| formula | space group | case | expt. | functional | remark | result |
|---|---|---|---|---|---|---|
| GaNiCd₂O₅ | Ima2 | - | - | PBE+U | - | largest single-site spin moment (m_max) 1.540 Bohr magnetons |
| NiTaSi₂ | Pmn2₁ | - | - | PET-OMat-S (machine-learned potential) | - | K_0 179 GPa |
| SnVS₄ | Cmmm | - | - | DFT-PBE | - | cell volume per atom 22 Å³ per atom |
| AlB4N5 | R3m | - | - | PET-MAD-S 1.6 (machine-learned potential) | - | minimum optical phonon frequency ω_min at the Γ point (imaginary modes negative) 175.4 cm⁻¹ |
| tin difluoride | P4₁2₁2 | started as P212121 | SnF2 (monoclinic, C2/c): density = 4.85 g/cm³ | DFT-PBE | - | density 4.470 g/cm^3; mean nearest-neighbour distance 2.136 Å; cell length a 5.246 Å; c 8.460 Å; shortest interatomic distance involving Sn 2.136 Å |
| Pb3ZrSn2O9 | Cmmm | - | - | DFT-r2SCAN | - | CBM effective mass 0.33 m0 |
| ordered Rb₀.₆Na₀.₄Br | I4/mmm | at 4 GPa | - | DFT-PBE | - | volume change -17.77 % |
| ordered Si₀.₅Sn₀.₅ | P6₃mc | - | - | SevenNet-l3i5 (machine-learned potential) | - | energy difference ΔE with respect to the R-3m phase 5.66 meV per atom |
| ordered Ge₂.₅Si₀.₅N₄ | F-43m | +2% biaxial strain in the (111) plane | - | DFT-PBE | doubtful | reciprocal of the direction-averaged inverse hole effective mass 0.723 m0 |
| lanthanum orthotantalate | P-4m2 | - | - | DFT-PBE | - | reciprocal of the direction-averaged inverse hole effective mass 3.127 m0 |
| WSTe | R3m | - | - | r²SCAN+rVV10 | without LO-TO splitting | highest Γ-point phonon frequency 397 cm⁻¹ |
| ordered SnS₀.₅Se₀.₅ | R-3m | - | - | DFT-PBEsol | - | cell volume per atom 25 Å³ per atom |
| Al₂InP₂N | P3m1 | - | - | PET-MAD-S 1.6 (machine-learned potential) | doubtful: the cell is unstable against strain in DFT | elastic modulus C44 40.06 GPa; Poisson's ratio (Voigt–Reuss–Hill average) 0.326; Vickers hardness predicted by an empirical model 5.481 GPa; longitudinal sound speed in the polycrystalline material 6.218 km/s; polycrystalline shear wave velocity 3.158 km/s; Debye temperature (elastic) 397.6 K |
| Ga₂Co₆Mn₃Si | I4/mmm | +0.5% biaxial strain in the (001) plane | - | DFT-PBEsol | - | net magnetic moment μ 1.1 μB/atom |
| scandium sesquioxide | R-3c | - | Sc2O3 (Ia-3): electronic permittivity = 3.96 (square of refractive index); Sc2O3 (cubic, Ia-3): refractive index = 1.9943 (at 589 nm) | DFT-PBEsol | - | minimum optical phonon frequency ω_min at the Γ point (imaginary modes negative) 205.5 cm⁻¹; average electronic part of the relative permittivity 4.827; static refractive index n(0) averaged over directions 2.197; birefringence Δn (n_e − n_o) -0.085 |
| TaCrN₂ | R-3m | - | - | MACE-MPA-0 (machine-learned potential) | - | cell volume per atom 10 Å³ per atom |
| Bi₂MnTe₄ | - | sheet, +0.8% biaxial strain in its plane | - | DFT-HSE06 | doubtful: the step to a band edge, which was taken from another method's bands, may not hold here | ionization potential (IP) 5.3 eV |
| Pb4SeTe3 | P4/mmm | - | - | DFT-PBEsol | - | cell volume per atom 32 Å³ per atom |
| nickel | - | - | saturation moment per atom = 0.616 μB | DFT (LDA) | - | net magnetic moment μ 0.6 μB/atom |
| TaWCSi | R3m | - | - | DFT-PBE | - | density 12.30 g/cm^3; mean nearest-neighbour distance 2.280 Å; cell length a 3.106 Å; c 19.63 Å; mean distance d_avg of the 3 nearest atoms from the W site 2.115 Å |
| ReSnSe₄ | P2/m | - | - | DFT (LDA) | doubtful: it includes the strain energy of another functional's geometry | formation energy -0.2 eV/atom |
| WNb3C2N2 | Pm | - | - | DFT-PBE | - | density of electronic states g(E) within roughly 0.2 eV on either side of the Fermi level 0.384 states/eV per atom |
| ordered Mg₀.₅Cd₀.₅GeP₂ | I-4 | +1.2% biaxial strain in the (001) plane | - | revTPSS | - | calculated band gap 1.4 eV |
| ZnSiSb₂ | R3m | - | - | PET-OMAD-S (machine-learned potential) | - | G_H 19.08 GPa; E_VRH 51.01 GPa; elastic modulus C11 81.50 GPa; elastic modulus C12 48.79 GPa; elastic modulus C13 30.23 GPa; elastic modulus C33 88.15 GPa |
| Mo₄W₂TaTi | R-3m | -1% biaxial strain in the (0001) plane | - | DFT-PBEsol | - | ε_zz (z normal to the (0001) plane) 1.164 % |
| zinc-blende GaP | F-43m | - | hole mass = 0.5 m_e (zincblende, 300 K) | revPBE | - | reciprocal of the direction-averaged inverse hole effective mass 0.198 m0 |
| HfTi₂CN₂ | P-3m1 | on the lattice of Ti2VCN2 | - | DFT-PBE | - | c-axis resistivity scaling figure of merit (ρ_0λ) 10.20 10⁻¹⁶ Ω m² |
| SiTe2 | I-42d | - | - | GLLB-SC | - | reciprocal of the direction-averaged inverse hole effective mass 0.394 m0 |
| Al₅InSb₆ | P31m | -2.4% biaxial strain in the (10-10) plane | - | DFT-PBE | - | CBM effective mass 0.15 m0 |
| cubic diamond (carbon) | - | - | electronic permittivity = 5.66 (diamond, square of refractive index), refractive index = 2.42 (diamond, average index); C (graphite, P63/mmc): size of the birefringence = 0.5 (single crystal) | DFT-PBEsol | - | average electronic part of the relative permittivity 5.868; static refractive index n(0) averaged over directions 2.422; birefringence Δn (n_e − n_o) 0.000 |
| ordered Zr₀.₂₅Ti₀.₇₅O₂ | P1 | - | - | DFT-PBE | doubtful | reciprocal of the direction-averaged inverse hole effective mass 2.856 m0 |
| ordered CsSnBr₁.₅I₁.₅ | Pmmm | +1.5% biaxial strain in the (001) plane, other dimensions held | - | DFT-PBE | - | average in-plane normal stress (+ tensile, − compressive) 0.637 GPa |